First-principles data

Compound	Symmetry	System	Method	Calculated Eg [eV]	experiment
AuPt2Sc	P4/mmm, #123	-	r2SCAN	0.00	-
Sn2Ge3Se2Te3	C2/m, #12	-	TASK	0.27	-
C30H12O4	P-1	at 2 GPa	HSE06+D3	1.94	C30H12O4 (P-1): optical gap = 2.2 eV (film, UV-vis absorption onset)
BeTe	F-43m	+1.6% biaxial strain in the (111) plane	HSE06	2.60	unstrained BeTe (F-43m): band gap = 2.8 eV